{"compound": "CaInAs", "space_group": "P3m1", "method": "DFT-PBE", "second-order elastic constant C33 [GPa]": 47.17, "second-order elastic constant C44 [GPa]": 20.71}
{"compound": "bismuth tungsten oxide Bi2WO6", "space_group": "No. 41", "method": "DFT-PBE", "remark": "doubtful: it includes the strain energy of another functional's geometry", "E_f [eV per atom]": -1.70, "measured": "Bi2WO6 (Pca21): formation enthalpy = -1441 kJ/mol, or -1.659 eV/atom (oxide-melt solution calorimetry)"}